Calculated properties

tetragonal YOCl in P4/nmm, +3.38% shear strain between [001] and [100] by PBE -> calculated smallest direct gap 5.133 eV
ordered Hf0.5Zr0.5N in P4/mmm, P4/mmm site ordering, fraction of unlike pairs = 22% by PET-OMat-S (machine-learned potential) -> shear modulus (Hill average) 131.5 GPa, Young's modulus (Hill average) 334.8 GPa, highest zone-centre vibration of the computed cell 515.4 cm⁻¹, energy relative to the P4mm order 3.665 meV/atom, Poisson's ratio (Hill average) 0.273, longitudinal speed of sound in a polycrystal 6.364 km/s
barium acetylide (BaC2) in I4/mmm, lattice fixed to that of SrC2 by PBEsol -> static permittivity 10.2
Ag2NiSn in Fm-3m by r2SCAN -> density of states within about 0.2 eV of the Fermi level 0.506 states/eV per atom, mean Fermi velocity 6.503 10⁵ m/s
Mg4Se3Te in P3m1 by SevenNet-0 (machine-learned potential) -> energy of formation -1.15 eV/atom
RuIr2TaO8 in Cmm2 by PBE -> density of states within about 0.4 eV of the Fermi level 0.403 states/eV per atom, spin polarisation near the Fermi level -3.03 %, largest spin moment on one atom 0.427 μB
CaPd2P2 in I4/mmm by PBE -> volume 17.0 Å³/atom
ferroelectric LiTaO3 in R3c, +2.4% biaxial strain in the (0001) plane by PBE -> lowest optical phonon at the zone centre (negative if imaginary) 125.0 cm⁻¹, mean electronic relative permittivity 5.060, long-wavelength refractive index (mean over directions) 2.249, birefringence (extraordinary less ordinary index) -0.017; vs experiment: unstrained LiTaO3 (R3c): electronic permittivity 4.527 (single crystal, along c, 300 K, polarized infrared reflectivity), refractive index 2.1834 (single crystal, at 600 nm), size of the birefringence 0.006 (single crystal, at 589 nm)
B1 scandium mononitride by PBE -> density 4.262 g/cm³, mean distance to the nearest neighbour 2.256 Å, lattice constant a 4.513 Å, mean distance from the Sc site to its 6 nearest neighbours 2.256 Å; vs experiment: density 4.21 g/cm³ (B1), a = 4.509 Å (diffraction)
SiSn in P3m1 by LDA -> density of states within about 0.2 eV of the Fermi level 0.174 states/eV per atom
silver iron oxide (AgFeO2) in Cmcm, uniaxially strained by +3% along [100] by PBE -> longest distance from O to its first shell of neighbours 2.098 Å, mean transverse strain -0.701 %
ordered Ga0.5Al0.5As0.5Sb0.5 in R3m, at 1 GPa by LDA (VWN) -> calculated smallest direct gap 0.178 eV
CsGeI2Br in Pmmm, (001) in-plane biaxial strain of -1% by PBEsol -> lowest optical phonon at the zone centre (negative if imaginary) -30.21 cm⁻¹
PbSnSb2 in R3m by PBE+D3(BJ) -> lowest optical phonon at the zone centre (negative if imaginary) 21.71 cm⁻¹
InGa5N6 in Cm, -1% biaxial strain in the (001) plane by GFN1-xTB (tight binding) -> volume 13.4 Å³/atom
ordered Cd0.5Zn0.5F2, 2D sheet, εxx = +3.6%, other strain components zero, x ∥ shortest lattice vector by PBEsol -> electron affinity 4.78 eV